DFT results

| Crystal | Symmetry | Case | Theory | Remark | Result | expt. |
|---|---|---|---|---|---|---|
| Ra2MgSb2 | Ibam | - | HISS | - | theoretical max. energy gap near EF 1.436 eV; theoretical energy gap between occupied and unoccupied states 1.436 eV | - |
| rhombohedral Co4NiCu3 | R-3m | Mn incorporated on the Co sublattice (Mn_Co) (next to 6 Co and 6 Cu), 1 out of 16 | DFT-PBEsol | doubtful | total magnetization of the cell 28.18 μ_B | - |
| orthorhombic ordered Mg0.75Cd0.25F2 | Cmmm | neutral F vacancy (V_F) (next to 3 Mg), relative to the pure elements, supercell of 24 atoms | DFT-PBEsol | - | formation enthalpy 6.32 eV | - |
| monoclinic ordered Ga0.5Al0.5P | P21/m | - | DFT (LDA) | doubtful: it includes the strain energy of another functional's geometry | enthalpy of formation -0.30 eV per atom | - |
| hexagonal HfNiP | P63/mmc | (11-20) surface plane, slab thickness = 7.4 Å | MS-PBEl | doubtful: it includes the strain energy of another functional's geometry | surface energy σ 2.13 J/m^2 | - |
| Heusler TiCo2Al | Fm-3m | - | DFT-r2SCAN | - | mean density of states in a window of roughly ±0.4 eV centred on EF 0.351 states/eV per atom; spin polarization near the Fermi level 83.91 %; highest spin moment of any atom 0.816 μ_B | ordered moment 0.35 μB (for Co) |
| monoclinic Cd3Hg2S3Se2 | C2 | Tl incorporated on the Hg sublattice (Tl_Hg), 1 out of 6 | DFT-HSE06 | doubtful: it includes the strain energy of another functional's geometry | substitution energy 0.69 eV | - |
| Ba2MgSeO6 | Fm-3m | (110) surface, 5.6 Å film | DFT-HSE06 | - | mean NN distance 1.982 Å; film thickness measured between the outermost atomic centers 5.023 Å; shortest interatomic contact 1.695 Å | - |
| hexagonal MgCuAs | P63mc | (11-20) surface plane, slab thickness = 6.1 Å | PET-OMAD-S (machine-learned potential) | - | surface energy σ 0.88 J/m^2 | - |
| CoAlCl6 | - | neutral Al vacancy (V_Al) in a sheet, calculated in a cell of 32 atoms | HISS | doubtful: the cells may be in different spin or electronic states, so their differences needn't come from the stated change | theoretical max. energy gap near EF 1.221 eV; total magnetization of the cell 7 μ_B; highest spin moment of any atom 3.111 μ_B | - |
| Y3CoTe | P21/m | (110) surface, 10.4 Å film | DFT-PBEsol | - | mean density of states in a window of roughly ±0.2 eV centred on EF 1.004 states/eV per atom | - |
| tetragonal YTe2 | P4/nmm | - | DFT-PBEsol | - | mean density of states in a window of roughly ±0.2 eV centred on EF 0.189 states/eV per atom | - |